At the MACE-MPA-0 (machine-learned potential) level, Sc5InN6 (space group P2/m) shows an incompressibility of 188 GPa. At the r2SCAN meta-GGA level, CaMnNiO4 (space group No. 59) shows a maximum local spin moment of 2.880 Bohr magnetons. According to PET-OMat-S (machine-learned potential), CrMnB4 (space group No. 47) (remark: not the ground state) has a Hill shear modulus of 166.1 GPa, a Hill-averaged Young's modulus of 407.3 GPa and a highest zone-center phonon frequency of the computed cell of 896.4 cm⁻¹. At the GFN1-xTB (tight binding) level, Ga4PAs3 (space group No. 160) (-0.5% (0001) biaxial strain) shows an energy relative to the unstrained structure of 0.477 meV atom⁻¹ and an average in-plane stress (σ_xx + σ_yy)/2 (tensile > 0) of -0.654 GPa. At the DFT (PBE) level, HfW3Si8 (space group Cmmm) (remark: doubtful: the k-mesh, or the interpolation on it, may be too coarse) shows a near-Fermi-level density of states (DOS, window half-width ≈ 0.4 eV) of 0.227 states/eV per atom. At the r2SCAN meta-GGA level, a two-dimensional crystal of GaS (both in-plane lattice constants changed by +1.2%) shows an ionization potential of 6.44 eV. At the PBE+D3(BJ) level, trigonal Te (space group No. 152) (-2% (0001) biaxial strain) shows a frequency of the lowest Γ-point optical mode (negative values denote imaginary frequencies) of 78.95 cm⁻¹. According to PET-OMAD-S (machine-learned potential), PbZrNAs (space group No. 156) has an enthalpy of formation of -0.48 eV atom⁻¹. According to SevenNet-0 (machine-learned potential), TiSe2O6 (space group No. 14) (ε_biax = +3% in the (100) plane, all other strains zero) (remark: without LO-TO splitting) has an ω_max(Γ) of 841 cm⁻¹. At the PET-OMat-S (machine-learned potential) level, La2MoSbSe2 (space group No. 115) (at a pressure of 2 GPa) shows an atomic volume of 26.4 A^3/atom. At the r2SCAN meta-GGA level, K2CuSbBr6 (space group No. 225) shows an a of 10.82 angstrom, a ρ_calc of 3.900 g/cm^3 and a mean nearest-neighbour (NN) spacing of 2.873 angstrom. According to r2SCAN meta-GGA, Au2TiMoO6 (space group P4/mmm) has an enthalpy of formation of -1.44 eV atom⁻¹. According to PW91, CoNi2Cu3Sn2 (space group No. 6) has a near-Fermi-level density of states (DOS, window half-width ≈ 0.2 eV) of 0.597 states/eV per atom. At the PET-OMat-S (machine-learned potential) level, TaNbMo2As4 (space group Pm) (-1.2% biaxial strain in the (001) plane) shows an energy relative to the unstrained structure of 3.381 meV atom⁻¹ and an average in-plane stress (σ_xx + σ_yy)/2 (tensile > 0) of -2.659 GPa. At the DFT (PBE) level, HfSn3O8 (space group No. 65) (-1% (001) biaxial strain) shows an atomic volume of 12.5 A^3/atom. According to DFT (PBE), Ta3Si3C4Ge2 (space group No. 156) (at a pressure of 20 GPa) has an atomic volume of 13.1 A^3/atom. At the PET-OMat-S (machine-learned potential) level, Mg3Zn (space group Pm-3m) shows an enthalpy of formation of -0.02 eV atom⁻¹. According to DFT-LDA, MnFeNi6 (space group No. 123) (ε_[001] = +1%, uniaxial) has an atomic volume of 10.4 A^3/atom. At the DFT (PBE) level, Zr3CN (space group No. 161) (+2% (0001) biaxial strain) shows a near-Fermi-level density of states (DOS, window half-width ≈ 0.2 eV) of 0.760 states/eV per atom. According to PET-OMAD-S (machine-learned potential), W4Mo (space group No. 166) (remark: without LO-TO splitting) has an ω_max(Γ) of 231 cm⁻¹. According to HSE06@PBE, monoclinic HfO2 (space group P21/c) (-2.25% biaxial strain in the (001) plane, other dimensions held) has a theoretical electronic band gap of 5.94 eV. Experimentally, unstrained HfO2 (monoclinic, P21/c) has a band gap of 5.7 eV. At the MACE-MPA-0 (machine-learned potential) level, willemite-II Si3N4 (at a pressure of 3 GPa) shows an atomic volume of 9.6 A^3/atom. When Si3N4 (P63/m) at ambient pressure is measured, the volume is 10.40 Å³/atom (295 K, diffraction). At the PET-MAD-S 1.6 (machine-learned potential) level, 15R-ZnS shows an atomic volume of 19.6 A^3/atom. In experiments on ZnS (R3m), the volume is 19.85 Å³/atom (15-layer polytype, diffraction). At the DFT (PBEsol) level, MnFe2Co (space group No. 187) (remark: doubtful) shows a near-Fermi-level density of states (DOS, window half-width ≈ 0.2 eV) of 1.150 states/eV per atom, a mean magnitude of the group velocity on the Fermi surface of 3.030 10⁵ m/s, a spin polarization near E_F of -10.68 % and a maximum local spin moment of 1.242 Bohr magnetons. According to DFT (PBEsol), ZrTiN2 (space group No. 123) has a DOS at E_F of 0.404 states/eV per atom, a mean magnitude of the group velocity on the Fermi surface of 7.537 10⁵ m/s, a Hill shear modulus of 172.5 GPa, a Hill-averaged Young's modulus of 428.6 GPa, a C11 of 497.0 GPa and a C12 of 203.3 GPa. At the PBE+U level, CoCr3O7 (space group No. 148) shows an enthalpy of formation of -1.84 eV atom⁻¹. At the r2SCAN meta-GGA level, NbSi3CGe3 (space group No. 160) shows an atomic volume of 18.3 A^3/atom. According to DFT (PBEsol), MnVSi2 (space group No. 4) has an a of 4.578 angstrom, a b-axis length of 4.588 angstrom, a unit-cell parameter c of 4.579 angstrom, a ρ_calc of 5.598 g/cm^3, a mean nearest-neighbour (NN) spacing of 2.312 angstrom and a conventional-cell β of 91.32 deg. According to DFT (PBEsol), Hf2Ag (space group No. 139) has a ρ_calc of 12.90 g/cm^3, a mean nearest-neighbour (NN) spacing of 2.972 angstrom, an a of 3.182 angstrom, a unit-cell parameter c of 11.82 angstrom and an average distance from the Hf site to its 12 nearest neighbors of 3.061 angstrom. At the CHGNet 0.3.0 (machine-learned potential) level, InGa2As3 (space group No. 119) shows a frequency of the lowest Γ-point optical mode (negative values denote imaginary frequencies) of 40.17 cm⁻¹. According to DFT-LDA, Co5SbO12 (space group No. 12) has a net magnetic moment μ of 0.17 μ_B/atom. According to DFT (PBE), CaMgTa2N4 (space group No. 119) (-1.5% (001) biaxial strain) has an atomic volume of 10.9 A^3/atom.